DFT results

Sn<sub>4</sub>SiCGe<sub>4</sub> (#1), -0.5% biaxial strain in the (001) plane by optPBE-vdW → strain energy E<sub>s</sub> 0.509 meV/atom, mean in-plane stress σ<sub>∥</sub> (positive = tensile) -0.587 GPa
Ca2Ni3 (P-3m1) by AM05 → formation energy -0.09 eV atom⁻¹
Co<sub>3</sub>Si (#221) by r²SCAN → average volume per atom 10.9 Å³ per atom
V5Ru2Fe (I4/mmm) by MACE-MPA-0 (machine-learned potential) → Voigt–Reuss–Hill shear modulus 96.38 GPa, Hill-averaged Young's modulus 256.1 GPa, C11 375.8 GPa, C12 181.7 GPa, C13 188.8 GPa, C33 367.4 GPa
CuScTe<sub>2</sub> (#166) by HSE06 → C33 93.05 GPa, C44 5.31 GPa, Poisson's ratio (Hill) 0.385
TiW4 (Fmmm) by PBEsol → density of states within about 0.2 eV of the Fermi energy 0.680 states/eV per atom
B<sub>6</sub>P<sub>5</sub>As (#8) by PBEsol → calculated E<sub>gap</sub> 1.03 eV
AuCaP (#194) by BLYP → average volume per atom 22.5 Å³ per atom [observed: volume = 20.47 Å³/atom (diffraction)]
ordered PbS<sub>0.5</sub>Se<sub>0.25</sub>Te<sub>0.25</sub> (#156) by MACE-MPA-0 (machine-learned potential) → average volume per atom 37.7 Å³ per atom
Na<sub>2</sub>CsAs (#166) by r²SCAN → formation energy -0.49 eV atom⁻¹
In4Al2N3Sb3 (P3m1) by r²SCAN → density ρ 6.037 g/cm3, average nearest-neighbor distance ⟨d<sub>NN</sub>⟩ 2.305 angstrom, lattice parameter a 3.356 angstrom, c 25.96 angstrom, average of the 4 shortest interatomic distances from the Sb site 3.089 angstrom
In<sub>3</sub>GaAs<sub>3</sub>Bi (#123) by WC → density of states within about 0.2 eV of the Fermi energy 0.529 states/eV per atom
C<sub>4</sub>H<sub>4</sub>Cl<sub>2</sub> (#2), at 1.5 GPa by rVV10 → average volume per atom 11.7 Å³ per atom
Ba2ScBiN6 (P4/mmm), +2.4% uniaxial strain along [110], other dimensions held by MGGAC → density of states within about 0.2 eV of the Fermi energy 1.080 states/eV per atom
Ga<sub>4</sub>NAs<sub>2</sub>Sb (#160) by MACE-MPA-0 (machine-learned potential) (remark: without LO-TO splitting) → highest-frequency Γ mode without LO–TO splitting 528 cm^-1
Mn<sub>2</sub>LaSi<sub>2</sub>C (#123), spins alternating (100) planes by PBEsol → density ρ 6.452 g/cm3, average nearest-neighbor distance ⟨d<sub>NN</sub>⟩ 2.221 angstrom
Al<sub>7</sub>NiRh<sub>2</sub>Cu<sub>4</sub> (#12) by HSE06 → density of states within about 0.4 eV of the Fermi energy 0.209 states/eV per atom
CH3SiNO (Pnma), +2% biaxial strain in the (001) plane, other dimensions held by RS-DDH → calculated direct band gap 9.428 eV
Hf6RhSn2 (P-62m) by vdW-DF-C09 → density of states within about 0.2 eV of the Fermi energy 0.817 states/eV per atom
Nb<sub>2</sub>PdSe<sub>6</sub> (#12), +0.75% biaxial strain in the (100) plane by rev-vdW-DF2 → density of states within about 0.2 eV of the Fermi energy 0.550 states/eV per atom, strain energy E<sub>s</sub> 0.442 meV/atom, mean in-plane stress σ<sub>∥</sub> (positive = tensile) 0.507 GPa
In4AlP4Sb (Imm2), +3% biaxial strain in the (001) plane by r²SCAN → maximum distance from Al to its first-shell neighbors 2.455 angstrom, out-of-plane strain ε<sub>⊥</sub> for the (001) orientation -3.381 %
gallium phosphide (#205) by r²SCAN → Voigt–Reuss–Hill shear modulus 64.74 GPa, Hill-averaged Young's modulus 153.8 GPa, C11 168.2 GPa, C12 38.99 GPa, C44 64.82 GPa [observed: GaP (F-43m): shear modulus = 56.5 GPa, Young's modulus = 142 GPa]
Nb2MoWPt2Al10 (Fmm2), at 2.5 GPa by PET-OMat-S (machine-learned potential) → average volume per atom 15.3 Å³ per atom
ordered Sn<sub>0.2</sub>Ge<sub>0.8</sub>S<sub>0.2</sub>Se<sub>0.8</sub> (#160) by r2SCAN+rVV10 → formation energy -0.24 eV atom⁻¹